Zn2Na in #191, pressure: 4 GPa
functional: GGA-PBEsol
remark: doubtful
mean Fermi velocity: 9.447 10⁵ m/s

NbScO4 in #65, +2.4% (010) biaxial strain, out-of-plane dimension fixed
functional: GGA-PBEsol
calculated smallest direct gap: 2.046 eV
experimental value: unstrained NbScO4 (monoclinic wolframite-type, P2/c): band gap 4.8 eV (powder, UV-vis diffuse reflectance)

Hf3Sc in #194
functional: WC
density of states within about 0.2 eV of the Fermi level: 0.740 states/eV per atom

SnHfSi2O8 in #6
functional: HSE06@PBE
calculated smallest direct gap: 4.284 eV

Y2Se2HI in #25, (010) plane strained biaxially by -3%
functional: GGA-PBEsol
volume: 22 Å³/atom

breithauptite (NiSb) in P63/mmc
functional: PET-MAD-S 1.6 (machine-learned potential)
volume: 17 Å³/atom
experimental value: volume 17.28 Å³/atom (diffraction)

Ga5YN6 in #156
functional: PET-MAD-S 1.6 (machine-learned potential)
remark: without LO-TO splitting
top optical phonon: 767 cm-1

ZnSiO3 in #72, under uniaxial strain of +2.4% in the [001] direction
functional: GGA-PBE
lattice constant a: 9.438 Å
lattice constant b: 10.79 Å
lattice constant c: 5.665 Å
density: 3.258 g/cm³
mean distance to the nearest neighbour: 1.706 Å
shortest distance from Si to its first shell of neighbours: 1.635 Å
experimental value: unstrained ZnSiO3 (ilmenite, R-3): density 5.253 g/cm³ (X-ray density, powder X-ray diffraction)

A7 Sb, (0001) plane strained biaxially by +3.6%
functional: GGA-PBE
remark: doubtful
density of states within about 0.2 eV of the Fermi level: 0.073 states/eV per atom

oxygen-deficient perovskite Mn2Ca2O5
functional: PBE+U
volume: 12 Å³/atom

TaK3O8 in #121, (001) plane strained biaxially by -0.8%
functional: PET-OMAD-S (machine-learned potential)
volume: 15 Å³/atom

ordered Hf0.75Zr0.25O2 in #10, pressure: 3 GPa
functional: LAK
remark: doubtful
mean electron mass: 1.04 m_e